When NiAs (P63/mmc) is measured, the volume is 14.07 Å³/atom (diffraction). At the PBEsol level, nickeline (NiAs) (space group P63/mmc) shows a cell volume per atom of 14.2 Å^3/atom. Experiment gives PbS (Fm-3m) a volume of 25.86 Å³/atom (120 K, diffraction). According to PET-OMat-S (machine-learned potential), galena (PbS) (space group Fm3̄m, #225) has a cell volume per atom of 27.0 Å^3/atom.